vdW-DF2 predicts that SrCuSb (P63/mmc) (+2% biaxial strain in the (0001) plane) has a V/N of 29.7 Å3/atom.
PBE gives Ta2NbC3 (P-3m1, #164) (under 1.5 GPa pressure) a V/N of 11.2 Å3/atom.
r²SCAN gives marcasite-type ruthenium diantimonide (Pnnm, #58) a V/N of 21.5 Å3/atom. In the lab, it shows a volume of 21.05 Å³/atom (diffraction).
PBE+D3(BJ) predicts that AsNbS4 (I-4) has a V/N of 24.9 Å3/atom.
PBEsol gives MgInAlO4 (R3m, #160) a V/N of 11.2 Å3/atom.
RPBE gives Fe2PtPd9 (P4/mmm, #123) a V/N of 15.3 Å3/atom.
LDA gives HgSnNAs (P3m1, #156) a V/N of 21.4 Å3/atom.
PBEsol gives TiV3O8 (C2/m) a V/N of 9.8 Å3/atom.
LDA predicts that gamma-TiCu has a V/N of 13.3 Å3/atom. Experimentally, TiCu (P4/nmm) has a volume of 14.22 Å³/atom (diffraction).
LDA predicts that Na3Ag2 (P4/mmm, #123) (under 1 GPa pressure) has a V/N of 21.1 Å3/atom.
PBEsol gives CsI (caesium iodide) (Fm-3m, #225) a V/N of 55.6 Å3/atom. In experiments on CsI (Pm-3m), the volume is 47.62 Å³/atom (diffraction).
PET-MAD-S 1.6 (machine-learned potential) gives TaNb2AsO10 (Pm, #6) (under 16 GPa pressure) a V/N of 12.3 Å3/atom.
CHGNet 0.3.0 (machine-learned potential) gives MgLaScO4 (I4mm, #107) a V/N of 12.6 Å3/atom.
PBE gives ScV2CoH6 (Amm2, #38) a V/N of 7.5 Å3/atom.
PBEsol gives Ti2AgAl5 (P2, #3) a V/N of 16.1 Å3/atom.
PBE gives CoPdSi2 (P2_1, #4) a V/N of 12.6 Å3/atom.